Computed values

| crystal | symmetry | system | functional | result | lab value |
|---|---|---|---|---|---|
| orthorhombic ordered Mg0.75Zn0.25O | Pmn2_1 | - | HSE06 hybrid DFT | computed electronic band gap 4.52 eV | - |
| monoclinic LiSCN | C2/m | - | r2SCAN+rVV10 | density ρ 1.80 g/cm³; cohesive energy Ec 4.70 eV per atom | - |
| cubic YRhBi | F-43m | - | r2SCAN meta-GGA | total magnetic moment per atom 0.00 μ_B/atom | - |
| orthorhombic CaCu | Cmcm | - | r2SCAN meta-GGA | density ρ 3.65 g/cm³; energy above the convex hull of competing phases -9 meV/atom; cohesive energy Ec 3.10 eV per atom; electronic density of states at the Fermi level N(EF) 0.53 per eV per atom | CaCu (α, Pnma): density = 3.52 g/cm³ (X-ray diffraction) |
| monoclinic Cs3H(SH)2 | C2 | - | r2SCAN meta-GGA | density ρ 3.47 g/cm³; energy above the convex hull of competing phases 71 meV/atom; cohesive energy Ec 2.61 eV per atom | - |
| orthorhombic Na2GeSe3 | Cmc2_1 | - | DD-RSH-CAM with spin-orbit coupling | computed electronic band gap 3.56 eV | Na2GeSe3 (P21/c): band gap = 2.6 eV (absorption edge in optical transmission) |
| monoclinic NbH3As2O9 | Cc | start: r²SCAN | GW (G₀W₀@r2SCAN) | computed electronic band gap 6.11 eV | - |
| rhombohedral LaAlO3 | R-3c | - | r2SCAN+rVV10 | heat of formation -3.69 eV per atom | formation enthalpy = -3588 kJ/mol for La2Al2O6 (298 K) |